Simulation summary

Compound  Space group  Case  Functional  Remark  Result  experiment
BiSbSeTe$_2$  C2/m  freestanding sheet, 2 ML  HSE06@PBE  -  electron affinity 4.3 eV  -
MoAsBr  -  Se substituting for Br in a sheet, 1 in 12  DFT-PBEsol  doubtful: the moment doesn't fit the electron count, so bands are partly filled on this k-mesh  theoretical widest gap in the density of states around E$_F$ 0.607 eV; theoretical electronic gap between occupied and empty levels 0.000 eV  -
PbVO3  P4mm  H substituting for O (1-fold site), 1 in 18  DFT-PBEsol  -  net spin magnetic moment per cell 1.011 μB; maximum local spin moment 1.623 μB  -
GaSe(10$\bar{1}$0) surface  P6$_3$/mmc  16.3 Å thick film  revPBE+D3(BJ)  doubtful: it includes the strain energy of another functional's geometry  surface energy γ 0.7 J/m^2  -
Hf3ZrTi2N6  P-1  V substituting for Ti, 1 in 4  HSE06+D3(BJ)-ATM  doubtful  net spin magnetic moment per cell 1.704 μB  -
MgSn$_2$GeO$_4$  Pm  -  rVV10  -  average distance between Sn and its 4 nearest neighbours 2.251 Å; average distance between Ge and its 4 nearest neighbours 2.117 Å  -
W$_2$MoSi$_6$  -  thin (100)-oriented layer, approximately 12 Å in thickness, {112}-oriented with respect to the parent tetragonal axes  RPBE  -  E$_{vac}$ − E$_F$ 4.6 eV  -
AuCuSn$_2$(010) surface  Imm2  16.0 Å thick film  DFT-PBE  -  surface energy γ 0.9 J/m^2  -
MgSiN$_2$(10$\bar{1}$0) surface  R$\bar{3}$m  6.5 Å thick film  DFT-PBEsol  -  ⟨d$_{NN}$⟩ 1.893 Å; slab thickness between the outermost nuclei 6.687 Å; minimum interatomic distance 1.723 Å  -
diamond cubic Si  Fd-3m  neutral Li interstitial, 54-atom cell  DFT-PBEsol  -  largest host-atom relaxation distance 0.081 Å  -
ordered Zr$_{0.5}$Ti$_{0.5}$O$_2$(100) surface  I$\bar{4}$m2  7.8 Å thick film  DFT-HSE06  -  theoretical electronic band gap 4.6 eV  bulk Zr0.5Ti0.5O2 (alloy, Pbcn): band gap 3.65 eV (diffuse reflectance at room temperature)
In$_2$SbBi  P4mm  freestanding sheet, thickness 1 layer  PBE+D3(BJ)  doubtful  energy of cleavage 1.0 J/m^2  -
ZrPtGe$_2$(010) surface  Pmn2$_1$  12.4 Å thick film  DFT-PBEsol  -  density of electronic states g(E) within roughly 0.2 eV on either side of the Fermi level 0.426 states/eV per atom  -
TiWSi$_4$  F222  tantalum substituting for titanium, 1/6 substitution  DFT-PBEsol  -  density of electronic states g(E) within roughly 0.4 eV on either side of the Fermi level 0.354 states/eV per atom  -
In$_2$AlSb$_3$(11$\bar{2}$0) surface  P3m1  4.5 Å thick film  DFT-PBEsol  -  ionization potential 4.9 eV  -
dhcp K(10$\bar{1}$0) surface  -  16.3 Å thick film  PET-OMAD-S (machine-learned potential)  -  surface energy γ 0.1 J/m^2  K (Im-3m): mean surface energy 0.12 J/m²